Simulation summary

crystal & space group & system & method & remark & result & experiment \\
\hline
SnTe₃ (100) & P4/nmm & 8.8 Å thick layer & r²SCAN+SOC & doubtful: the cells may differ in a second way, such as a distortion that only some of them made, so their differences needn't come from the stated change & vacuum work function 4.5 eV & - \\
Pt2Ge & P31m & Cu substituting for Ge (site 1 of 2), 1 in 9 & r2SCAN meta-GGA & - & DOS near EF (about ±0.4 eV) 0.394 states/eV per atom & - \\
Ba2MgSeO6 & Fm-3m & - & HSE06 hybrid DFT & - & electron band mass 0.34 mₑ & - \\
Al₅PAsSb₃ (010) & Imm2 & 8.4 Å thick layer & sX-LDA & - & calculated Eg (direct) 1.172 eV & - \\
Pt₇Cu & Fm-3m & nickel substitutional on platinum (next to 12 Pt), 1 out of 28 & BEEF-vdW & - & ΔE_sub -0.1 eV & - \\
Ta4WMo5 & P4/mmm & (110) surface, 4.5 Å film & HSE06 hybrid DFT & doubtful: it includes the strain energy of another functional's geometry & specific surface energy 3.2 J m⁻² & - \\
ZnTe (zinc telluride) & - & (110) facet, 8.6 Å thick layer & HSE06@PBE & - & valence band maximum below the vacuum level 5.7 eV & ionisation energy = 5.75 eV ((110) face) \\
Li₂PdBr₆ & P-31m & neutral lithium vacancy, 27-site supercell & DFT-LDA & doubtful & total spin moment per cell 0.211 μB; maximum local spin moment 0.021 μB & - \\